DFT results

monoclinic In₄AlGaP₂As₄ (space group Cm), ε_biax = +1.5% in the (001) plane by PBE0 (remark: doubtful: the k-mesh, or the interpolation on it, may be too coarse) => computed energy band gap 1.30 eV
GaAl2P3 (space group Imm2), +3% biaxial strain in the (001) plane, other dimensions held by HSE06 => computed energy band gap 2.20 eV
rhombohedral Y₂Sc₂AlN₅ (space group R3m), uniaxial [11̄00] strain of -2% by r²SCAN => computed energy band gap 0.51 eV
monoclinic InAl₃N₄ (space group Pm), ε_biax = -1% in the (010) plane by PBEsol => computed energy band gap 2.24 eV
monoclinic Be₂ZnCdS₄ (space group Pc) by HSEsol => computed energy band gap 4.08 eV
HgBe2ZnS2Se2 (space group Cmm2) by HSE06 => computed energy band gap 2.29 eV
monoclinic indium(III) sulfide (space group C2/m), at the lattice parameters of Sc₂S₃ by RS-DDH => computed energy band gap 1.78 eV [experiment: unstrained In2S3 (beta, tetragonal, I41/amd): band gap 2.0 eV (single crystal, optical absorption)]
Mg2HfTiN4 (space group P2/m), +1% uniaxial strain along [001] by WC => computed energy band gap 0.59 eV
monoclinic InAlSe₂ (space group Cc) by PBEsol => computed energy band gap 0.61 eV
Ag8Al (space group I4/mmm), +3% biaxial strain in the (110) plane, other dimensions held by HISS => computed energy band gap 0.00 eV
BaCa2Zn2 (space group Cmmm) by HSE12s => computed energy band gap 0.00 eV
orthorhombic Sn₂F₃Br (space group Cmcm) by LDA => computed energy band gap 2.37 eV
orthorhombic WSi₂C₃ (space group Imm2) by HSE06 => computed energy band gap 0.00 eV
Ba3PtO4 (space group I4/mmm), +1% biaxial strain in the (001) plane by r2SCAN+SOC => computed energy band gap 2.04 eV
BaP3 (space group C2/m), +3% biaxial strain in the (100) plane by HSE06 => computed energy band gap 1.14 eV
SrCuTeF (space group P4/nmm), -1.2% uniaxial strain along [100] by r2SCANh => computed energy band gap 2.50 eV
PbTi2SnO6 (space group Amm2), +3.6% biaxial strain in the (001) plane, other dimensions held by DD-PBE0 => computed energy band gap 2.74 eV
cubic Ru₂GaAl (space group Fm3̄m), at the lattice parameters of Co₂GaAl by SOGGA => computed energy band gap 0.00 eV
orthorhombic Cs₂AgAuTiS₄ (space group C222), P = 2 GPa by HISS+SOC => computed energy band gap 2.30 eV
Mo2SSe2Te (space group P3m1) by r2SCAN+rVV10+SOC => computed energy band gap 0.00 eV
tetragonal aluminum arsenide (space group P4₂/mnm), uniaxial [110] strain of -2.4% by M11 => computed energy band gap 5.99 eV [experiment: unstrained AlAs (F-43m): band gap 2.16 eV]
cubic cadmium sulphide (space group F4̄3m), uniaxial [001] strain of -0.5% by r2SCAN50 => computed energy band gap 4.58 eV [experiment: unstrained CdS (sphalerite, F-43m): band gap 2.42 eV (298 K)]
rhombohedral Mg₂YBiO₆ (space group R3) by HISS => computed energy band gap 4.74 eV
CuAu-ordered copper aluminum sulfide, P = 6 GPa by HSE06 => computed energy band gap 2.94 eV [experiment: CuAlS2 (chalcopyrite, I-42d) at ambient pressure: band gap 3.49 eV (direct)]
V2Nb4C3 (space group P-3m1) by PBEsol => computed energy band gap 0.00 eV
tetragonal SrYNO (space group P4/mmm), at the lattice parameters of CaYNO by HSE06 => computed energy band gap 1.03 eV
triclinic MnNbVO₆ (space group P1) by PBEsol => computed energy band gap 0.56 eV
tetragonal CdHgZn₂S₄ (space group P4̄2m) by PBEsol => computed energy band gap 0.90 eV
orthorhombic In₂NSb (space group Pmc2₁) by r²SCAN => computed energy band gap 0.00 eV
delafossite silver aluminum oxide (space group R3̄m), [0001], [112̄0] shear strain component = +4.5% by HSE06 => computed energy band gap 2.79 eV [experiment: unstrained AgAlO2 (3-layer polytype, R-3m): band gap 3.2 eV (powder, diffuse reflectance)]
orthorhombic Al₄As₃Sb (space group Pmm2) by r2SCAN+rVV10 => computed energy band gap 1.09 eV
ScGa2N3 (space group Imm2) by HSE06 => computed energy band gap 3.67 eV